Calculated properties

compound	space group	system	experiment	method	remark	result
EtSH adsorbed on Si0.5Ge0.5(100)-(2×1), with one H on each dimer atom	-	coverage 0.82 per nm², intact	-	rev-vdW-DF2//r²SCAN+rVV10	not checked against measurements; one random arrangement of the alloy	E_ads (negative for stable adsorption) -0.27 eV
ZrAl3	Pm-3m	0.2 at.% Al-rich	-	r²SCAN + transition-state theory with r²SCAN vibrations	this method missed its lab check on diffusion in compounds; a lower path may exist	E_a of the formula-unit net-transport diffusivity (not tracer) at 300 °C 3.38 eV; log10 of the mass-transport (not tracer) diffusion coefficient of whole formula units in cm²/s at 100 °C -45.8; log10 of the mass-transport (not tracer) diffusion coefficient of whole formula units in cm²/s at 300 °C -29.9; log10 of the mass-transport (not tracer) diffusion coefficient of whole formula units in cm²/s at 400 °C -25.4; D_0 for net transport of whole formula units (not tracer) 0.7 cm²/s; activation volume for net-transport (non-tracer) diffusion of whole formula units 1.38 atomic volumes
Mo(110) (clean surface)	-	reaction Hf(NMe2)4 → C8H23HfN4* + H* (by C-H scission; Hf(NMe2)4 = tetrakis(dimethylamido)hafnium) at a full inhibitor layer of acetic acid (bound by AcOH → C2H3O* + O* + ½ H2; 3.9 per nm²), less one molecule per cell,, 1.54 nm² supercell, gas pressure 10 Pa	-	transition-state theory on optB88-vdW//r²SCAN+rVV10	not checked against measurements; an unconfirmed saddle; with estimated vibrations	Arrhenius activation energy referenced to the adsorbed state at 250 °C 0.37 eV; log10 of the rate constant from the adsorbed state in s⁻¹ at 250 °C 9.5; log10 of the reverse rate constant in s⁻¹ at 250 °C 1.9; log10 of the reactive sticking probability at 250 °C 0.0
slab model of the orthorhombic Pca21 ZrO2 (101) surface (free-standing, 10 cation layers)	-	bulk P ∥ c, clean slab, +/− faces set by P as cut	-	r²SCAN on r²SCAN+rVV10 geometries	not checked against measurements	energy of the uncleaved crystal above the bulk monoclinic phase (space group P21/c) 50.0 meV per cation
Zn-Si co-doped wurtzite AlN with 16.7% Zn and 16.7% Si on the cation sites	-	(0001) film, equibiaxial strain +3%, one SQS realization, cell contents Al32Zn8Si8N48	-	r²SCAN+rVV10	-	density (ρ) 3.648 g/cm³; effective IR-active phonon frequency for E ⊥ c 579 1/cm; effective polar-mode frequency along the c-axis 569 1/cm
amorphous indium gallium zinc oxide with an atomic ratio of In:Ga:Zn = 1:4:1	-	O atom (bonded to 2 Ga and 1 Zn at 1.83 to 1.90 Å), defect-free quenched configuration #2	-	r²SCAN with semicore states	such values missed their lab check; a learned potential made the glass	oxygen-17 quadrupolar coupling C_Q 4.82 MHz
second intermediate in the aqueous cleavage of the Hf-O bond of Hf(OH)3-OTi(OH)3 (a cluster model of doped or mixed HfO2) by F⁻	-	3 further explicit waters, etchant at 1 mol/L, a path on which the metal first binds the new group; at this point: with the bond whole and a new group other than water on the metal	-	B3LYP-D4/C-PCM	-	hafnium–oxygen separation along the bond to the leaving group 2.253 Å; hafnium–fluorine distance in the new bond 2.029 Å; angle between the newly formed bond and the leaving-group bond 86 deg
gas-phase dissociative electron attachment e⁻ + 4-NCC6H4NH2 → C7H4N (SMILES N#Cc1cc[c]cc1) + NH2⁻	-	parent molecule: 4-aminobenzonitrile	-	PBE0-D3(BJ)//ωB97X-D3(BJ)	not checked against measurements	thermochemical reaction threshold ΔE(0 K) 3.99 eV
TiBr4 on Br-covered, Si-terminated TiSi2(111) (C54 phase, Br coverage 8.8 nm⁻²)	-	simulation cell of 1.36 nm² in the surface plane	-	rev-vdW-DF2	this method missed its lab check on clean surfaces; the surface itself rearranges; it may split as it lands; an adsorbed state may be short-lived; the layer has a lower arrangement that the search missed; the search may have missed a lower arrangement of the layer; may include a further rebuilding of the surface; the layer is metastable; it binds differently on the clean surface	weakening of adsorption relative to the clean surface (positive if weaker) 0.52 eV
lanthanum and tantalum co-doped Hf0.5Zr0.5O2, monoclinic P21/c polymorph, 6.25% and 6.25% of cation sites respectively	-	0 GPa, Hf14Zr14La2Ta2O64 quasirandom supercell, single configuration	-	DFT (PBEsol)	not checked against measurements	average high-frequency dielectric constant ε_∞ 5.18
dissociation of adsorbed CH3CHCH into adsorbed CH2CHCH and H on the Al/Ir-terminated IrAl(110) surface	-	-	-	harmonic transition-state theory on RPBE//rev-vdW-DF2	-	log₁₀ of the forward rate constant k_f (s⁻¹) at 200 °C 2.9; log₁₀ of the forward rate constant k_f (s⁻¹) at 300 °C 4.6; log₁₀ of the forward rate constant k_f (s⁻¹) at 400 °C 5.9; log10 of the backward rate constant in site⁻¹ s⁻¹ at 300 °C and unit coverages 5.0
a-Ga-Zn-O (cation ratio Ga:Zn = 1:1)	-	O atom (neighbours Ga at 1.82 Å (which has 4 O), Ga at 1.94 Å (3 O), Ga at 1.96 Å (5 O); 2.8 Å from the defect) at an O vacancy (charge 0; the missing O was bonded to 3 Ga; nearest metals Ga at 1.5 Å, Ga at 1.7 Å, Ga at 2.7 Å, Zn at 3.1 Å and Zn at 3.2 Å)	-	r2SCAN meta-GGA	such values missed their lab check; a learned potential made the glass	oxygen-17 quadrupolar coupling C_Q 5.93 MHz; quadrupole asymmetry parameter η 0.39
amorphous InGaZnO4	-	24 Zn atoms, defect-free quenched configuration #4	-	r2SCAN meta-GGA	such values missed their lab check; a learned potential made the glass	mean absolute ⁶⁷Zn quadrupolar coupling constant C_Q over all sites 23.5 MHz; average magnitude of C_Q(⁶⁷Zn) for the 21 Zn atoms bonded to 4 O 22.4 MHz
reaction TaBr5(g) + 9/2 SiH3CH3(g) → TaSi2(s) + 5/2 SiBr2(g) + 27/4 H2(g) + 9/2 CH3(g)	-	-	-	RPBE//rev-vdW-DF2	this method missed its lab check, putting depositions too far uphill	ΔE_rxn (electronic) 11.24 eV; Gibbs reaction energy at 200 °C, all gases at 1 bar each 5.26 eV; Gibbs reaction energy at 300 °C, all gases at 1 bar each 4.19 eV; Gibbs reaction energy at 400 °C, all gases at 1 bar each 3.11 eV
Σ3 (112) twin boundary in B20 CoSi	-	-	-	DFT (PBEsol)	not checked against measurements	W_sep 4.28 J m⁻²
F–H bond cleavage in adsorbed HF, leaving F* and H*, on tetragonal MoSi2(112) with Si termination	-	-	-	harmonic transition-state theory on RPBE//rev-vdW-DF2	the surface itself rearranges	log₁₀ of the forward rate constant k_f (s⁻¹) at 200 °C 7.5; log₁₀ of the forward rate constant k_f (s⁻¹) at 300 °C 8.2; log₁₀ of the forward rate constant k_f (s⁻¹) at 400 °C 8.6; log10 of the backward rate constant in site⁻¹ s⁻¹ at 300 °C and unit coverages -7.4; log10 of the reaction probability per gas-surface collision at 300 °C -5.0
second intermediate in the aqueous cleavage of the Si-N bond of Si(NH2)(OH)2-NHSiH3 (a cluster model of silicon nitride) by F⁻	-	3 further explicit waters, etchant at 1 mol/L, associative path; at this point: adduct	-	ωB97M-V/SMD//B3LYP-D4	-	WBI(Si–N_leaving) 0.35; IAO charge on the central Si atom 1.85 e; IAO charge on the leaving N -0.94 e; WBI(Si–F, new bond) 0.51
BaPtP	P213	-	a = 6.533 Å (cubic LaIrSi-type, 300 K, powder X-ray diffraction)	r2SCAN meta-GGA	-	a 6.569 Å
electron ionization of gaseous SeCl with loss of a neutral chlorine atom to leave Se⁺ + 2e⁻	-	-	-	CCSD(T)//ωB97X-D3(BJ)	not checked against measurements	thermochemical reaction threshold ΔE(0 K) 12.19 eV
hydroxyl-covered monoclinic HfO2(-111) with OH densities of 2.3 nm⁻² (terminal) and 2.3 nm⁻² (bridging)	-	adsorbed product of the step O-H* + Hf(OiPr)4 → O-Hf(OiPr)3* + iPrOH, θ = 0.76 nm⁻²	-	r²SCAN on r²SCAN+rVV10 geometries	the product may have lower forms	ΔVL on adsorption with respect to the adsorbate-free substrate -0.80 eV
gaseous Ni(CNMe)	-	name: (methyl isocyanide)nickel	-	ωB97M-V//ωB97X-D3(BJ)	-	Ni 3d contribution to the hole orbital after ionisation without geometry relaxation 68 %; Ni 4s contribution to the hole orbital after ionisation without geometry relaxation 29 %; RMS radius of the orbital vacated by vertical ionization 1.2 Å
a single Cu adatom on one layer of pseudomorphic Ag on Ru(0001)	-	-	-	RPBE	the same calculation in r2SCAN+rVV10 missed its lab check on metal adatoms; the added element's arrangement is assumed	adatom binding energy relative to the free atom (negative = bound) -1.994 eV
an isolated pair of neutral Al and Cr atoms	-	lowest electronic state found, positive if the Cr end is positive	-	scalar-relativistic r²SCAN	-	dipole moment with the atoms 0.15 Å apart -1.92 D; dipole moment with the atoms 0.2 Å apart 1.77 D; dipole moment with the atoms 0.25 Å apart 2.22 D; dipole moment with the atoms 0.3 Å apart 2.65 D; dipole moment with the atoms 0.35 Å apart 5.47 D; dipole moment with the atoms 0.4 Å apart 5.27 D
Si (001) (2×1 phase, H-capped elsewhere)	-	band of the symmetric C-H stretch of CH3 bonded to Ge (one mode per cell) at the reacting site after the step SiH3CH3(g) → SiH3* + CH3* (at the two atoms of one dimer (bare Ge and bare Ge)), lateral cell size 2.4 nm²	-	rev-vdW-DF2	the product may have lower forms	mean length of the bonds involved in the stretch 1.100 Å